[EAM (force field)] CuZr (Cm), -2% biaxial strain in the (100) plane (remark: doubtful: it relaxed to a cell whose proportions differ from the given one's by over 8%): average volume per atom = 17.8 Å³ per atom
[CHGNet 0.3.0 (machine-learned potential)] B2 MgY: average volume per atom = 27.5 Å³ per atom; vs measured: volume 27.20 Å³/atom (diffraction)